Sn2Si7C3 in Cm / PET-OMat-S (machine-learned potential) / atomic volume: 16.7 Å³ per atom
Sr2RuGa3 in No. 194 / DFT (r2SCAN) / atomic volume: 21.6 Å³ per atom
LiSnS2 in No. 166 / DFT (PBEsol) / atomic volume: 18.9 Å³ per atom
Ga2PbBr6 in No. 146 / optPBE-vdW / atomic volume: 35.0 Å³ per atom
Sc4GeBiTe2 in No. 10 / DFT (LDA) / atomic volume: 23.4 Å³ per atom
Pb4SnS4Se in No. 44 / DFT (PBEsol) / atomic volume: 25.8 Å³ per atom
LaB2C2 in No. 127 / PET-OMat-S (machine-learned potential) / atomic volume: 11.6 Å³ per atom; vs lab value: volume = 11.55 Å³/atom (diffraction)
Al6As5N in No. 157 / DFT (r2SCAN) / atomic volume: 20.1 Å³ per atom
Mg2ZnS2Te in No. 36 / vdW-DF2 / atomic volume: 27.0 Å³ per atom
U2Ni2In in No. 127 / DFT (LDA) / atomic volume: 17.7 Å³ per atom
ordered MoS1.5Te0.5 in No. 10 / r2SCAN+D3(BJ) / atomic volume: 19.7 Å³ per atom
Fe (elemental iron) in No. 225 / MEAM (force field) / atomic volume: 11.8 Å³ per atom; vs lab value: Fe (Im-3m): volume = 11.84 Å³/atom (diffraction)
Ni10InSn5 in No. 71 / PET-OMat-S (machine-learned potential) / atomic volume: 14.4 Å³ per atom
Ti3MnCo4 in No. 229 / PET-OMat-S (machine-learned potential) / atomic volume: 12.9 Å³ per atom
MgBeSi2As3P in No. 1 / hybrid DFT (HSE06) / atomic volume: 20.4 Å³ per atom
SrSiO3 (strontium metasilicate) in No. 33 / MACE-MPA-0 (machine-learned potential) / atomic volume: 17.6 Å³ per atom; vs lab value: SrSiO3 (C2/c): volume = 14.92 Å³/atom (293 K, diffraction)
Pt5GeP in No. 123 / hybrid DFT (HSE06) / atomic volume: 15.1 Å³ per atom
Hg3Zn3S4Te2 in No. 8 / DFT (r2SCAN) / atomic volume: 25.7 Å³ per atom
BiAl2BO6 in No. 5 / DFT (LDA) / atomic volume: 11.6 Å³ per atom
YFBr2 in No. 194 / HSE06+D3 / atomic volume: 24.4 Å³ per atom
Pb2Sn2TeS3 in P4/mmm / DFT (r2SCAN) / atomic volume: 27.9 Å³ per atom
LiSr4TaNb2O12 in I4/mmm / hybrid DFT (HSE06) / atomic volume: 13.0 Å³ per atom
KYO2 in No. 194 / DFT (r2SCAN) / atomic volume: 16.0 Å³ per atom
Ba2GaSe in Cmcm / PET-OMAD-S (machine-learned potential) / atomic volume: 35.6 Å³ per atom
Hf2Zr3C2N3 in No. 139 / DFT (r2SCAN) / atomic volume: 12.2 Å³ per atom
ordered Al0.75In0.25N in No. 38 / DFT (PBEsol) / atomic volume: 12.1 Å³ per atom
CoPt2Cu in No. 166 / DFT (PBEsol) / atomic volume: 13.2 Å³ per atom
ZrNb2Te6 in No. 12 / r2SCAN+D3(BJ) / atomic volume: 27.6 Å³ per atom
Ag3Cu2Pt2 in No. 69 / EAM (force field) (remark: doubtful: it relaxed to a cell whose proportions differ from the given one's by over 8%) / atomic volume: 14.6 Å³ per atom
Sc2ZnAl3 in No. 194 / DFT (r2SCAN) / atomic volume: 17.6 Å³ per atom
Al6Sb5As in No. 189 / DFT (r2SCAN) / atomic volume: 22.5 Å³ per atom
K4Zn2PbSn in No. 38 / PET-OMAD-S (machine-learned potential) / atomic volume: 35.0 Å³ per atom